Computed values

With r2SCAN+U, we obtain for trigonal KBaVF$_6$ (P3m1, no. 156) an average net Bader charge per K atom of 0.90 e, an average net Bader charge per Ba atom of 1.75 e, an average net Bader charge per V atom of 2.10 e and an average net Bader charge per F atom of -0.79 e. Calculations on tetragonal ScZrBi (P4/nmm, no. 129) with DFT-r2SCAN yield a bulk modulus K of 81 GPa. With DFT-r2SCAN, we obtain for monoclinic Sc$_2$TiNbN$_4$ (P2/m, no. 10) a Sc 3d partial density of states at the Fermi level per eV per Sc atom of 0.23, a Ti 3d partial density of states at the Fermi level per eV per Ti atom of 0.96, a Nb 4d partial density of states at the Fermi level per eV per Nb atom of 0.93 and a N 2p partial density of states at the Fermi level per eV per N atom of 0.11. Calculations on 1T-silicon ditelluride with r2SCAN+rVV10 yield a L* value of 66, a CIELAB red-green coordinate a* of 8, a CIELAB b* of -1 and a chroma C* of 8. Calculations on monoclinic Ge$_2$MoO$_6$ (C2/c, no. 15) with r2SCAN+U yield a Bader volume averaged over Ge sites of 7.5 Å^3, a Bader volume averaged over Mo sites of 10.8 Å^3 and a Bader volume averaged over O sites of 15.3 Å^3. Calculations on triclinic AgMgF$_6$ (P$\bar{1}$, no. 2) with DFT-r2SCAN yield a convex hull distance ΔE$_{hull}$ of 32 meV/atom, a cohesive energy (E$_{coh}$) of 3.23 eV atom⁻¹ and a ρ$_{calc}$ of 4.12 g/cm3. With DFT-r2SCAN, we obtain for tetragonal Ce$_4$Si$_2$O$_7$S$_3$ (I4$_1$/amd, no. 141) a V/N of 16.2 Å3/atom. In experiments on Ce4Si2O7S3 (I41/amd), the volume is 16.16 Å³/atom (298 K, diffraction). With DFT-r2SCAN, we obtain for tetragonal FePd$_2$Pt$_6$ (P4$_2$/mnm, no. 136) a g(E$_F$) of 0.84 per eV per atom. With DFT-HSE06, we obtain for monoclinic BaAs$_2$Se$_4$ (Cc, no. 9) a computed E$_g$^dir of 2.03 eV and a computed E$_g$ (with SOC) of 1.87 eV. With DFT-r2SCAN, we obtain for tetragonal VRh$_4$Pt$_4$ (I4/mmm, no. 139) a volume-normalized absorption cross section of a small nanosphere in water (400–700 nm) of 7.1 μm²/μm³ and a volume-normalized absorption cross section of a small nanosphere in water (700–1350 nm) of 1.7 μm²/μm³. With r2SCAN+rVV10, we obtain for monoclinic Cs$_4$ThO$_4$ (C2/m, no. 12) a Bader volume averaged over Cs sites of 34.6 Å^3, a Bader volume averaged over Th sites of 19.1 Å^3 and a Bader volume averaged over O sites of 16.6 Å^3. Calculations on trigonal LaY$_2$S$_3$ (P$\bar{3}$m1, no. 164) with DFT-r2SCAN yield a visible light transmission (VLT) through a 10 nm film of 75 %, a spectral extent of optical hyperbolicity of 0.00 eV and an avg. Im ε$_{inter}$ for λ from 800 to 2500 nm of 6.2.